We ran r²SCAN on the (011) surface of Y5In2O2 (space group Imma) and found that its E_vac − EF is 3.28 eV.
We ran r²SCAN on the (11-22) surface of Hf2Mo3Si (space group P63/mmc) and found that its E_vac − EF is 3.82 eV.
When a (103)-oriented tetragonal Ga8Cu2La surface (space group I4/mmm, No. 139) is calculated with r²SCAN, the E_vac − EF is 3.72 eV.
When a (001)-oriented orthorhombic PtPd2 surface (space group Immm, No. 71) is calculated with r2SCAN+rVV10, the E_vac − EF is 5.01 eV.
When a (110)-oriented tetragonal GaBi2O6 surface (space group P42/mnm, No. 136) is calculated with r²SCAN, the E_vac − EF is 6.16 eV.
We ran r²SCAN on a (10-12)-oriented trigonal Zn4Au3Rb3 surface (space group P-3m1, No. 164) and found that its E_vac − EF is 2.93 eV.
When a (111)-oriented orthorhombic BiSnLa surface (space group Cmcm, No. 63) is calculated with r²SCAN, the E_vac − EF is 3.73 eV.
We ran r²SCAN on a (131)-oriented orthorhombic MnLaB4 surface (space group Cmmm, No. 65) and found that its E_vac − EF is 3.23 eV.
When a (110)-oriented B2 InPd surface is calculated with r²SCAN, the E_vac − EF is 4.55 eV.
When a (11-20)-oriented rhombohedral SnSb2Te4 surface (space group R3m, No. 160) is calculated with r2SCAN+rVV10, the E_vac − EF is 4.73 eV. When SnSb2Te4 (R-3m) is measured, the work function is 5 eV ((0001) face, 90 K, two-photon photoemission).
We ran r²SCAN on the (110) surface of BiSe (space group Fm-3m) and found that its E_vac − EF is 4.41 eV.
We ran r²SCAN on the (112) surface of LiLaMg2 (space group Cmcm) and found that its E_vac − EF is 3.33 eV.
We ran r²SCAN on the (100) surface of Mn4GeSi3 (space group P21) and found that its E_vac − EF is 4.43 eV.
When a (001)-oriented tetragonal BeOsGe surface (space group P4/nmm, No. 129) is calculated with r²SCAN, the E_vac − EF is 4.43 eV.
When the (0001) surface of HgTaSe2 (space group P-6m2) is calculated with r2SCAN+rVV10, the E_vac − EF is 5.42 eV.
We ran r²SCAN on a (10-11)-oriented hexagonal BiSn2Ir3 surface (space group P-62m, No. 189) and found that its E_vac − EF is 4.67 eV.
When the (100) surface of Ta3SeS8 (space group P21/m) is calculated with r2SCAN+rVV10, the E_vac − EF is 4.77 eV.
We ran r²SCAN on a (11-21)-oriented hexagonal TaSc2B6 surface (space group P6/mmm, No. 191) and found that its E_vac − EF is 4.07 eV.
When the (103) surface of BaRh2Sb2 (space group I4/mmm) is calculated with r²SCAN, the E_vac − EF is 3.61 eV.
We ran r²SCAN on a (10-14)-oriented hexagonal AlYGe surface (space group P63/mmc, No. 194) and found that its E_vac − EF is 4.12 eV.
We ran r²SCAN on a (101)-oriented orthorhombic TiScB4 surface (space group Pmmm, No. 47) and found that its E_vac − EF is 3.94 eV.
When a (210)-oriented cubic PbMg3O surface (space group Pm-3m, No. 221) is calculated with r2SCAN+rVV10, the E_vac − EF is 3.40 eV.
We ran r²SCAN on the (310) surface of Nb4NiGe (space group I422) (no spin) and found that its E_vac − EF is 4.05 eV.
When a (001)-oriented orthorhombic MnCe3C3 surface (space group Cmcm, No. 63) is calculated with r²SCAN, the E_vac − EF is 2.70 eV.
When the (01-11) surface of Ni2Be2P (space group P-3m1) (no spin) is calculated with r²SCAN, the E_vac − EF is 5.09 eV.
We ran r²SCAN on a (331)-oriented cubic ZnNiY2 surface (space group Fm-3m, No. 225) (spin-paired calculation) and found that its E_vac − EF is 3.28 eV.
We ran r²SCAN on a (10-11)-oriented C40 TaSi2 surface and found that its E_vac − EF is 4.66 eV. Measurements on TaSi2 (P6222) find a work function of 4.71 eV (298 K).
When a (10-11)-oriented hexagonal Au2Ba surface (space group P6/mmm, No. 191) is calculated with r2SCAN+rVV10, the E_vac − EF is 2.87 eV.
When the (111) surface of LiInGa2 (space group P4/mmm) is calculated with r²SCAN, the E_vac − EF is 3.99 eV.
When a (10-1)-oriented monoclinic Hf3CaS6 surface (space group C2/m, No. 12) is calculated with r2SCAN+rVV10, the E_vac − EF is 3.88 eV.
When the (112) surface of LaNi2B2C (space group I4/mmm) (no spin) is calculated with r²SCAN, the E_vac − EF is 3.43 eV.
We ran PBEsol on a (211)-oriented tetragonal Tc2MoSi surface (space group P4/mmm, No. 123) and found that its E_vac − EF is 4.46 eV.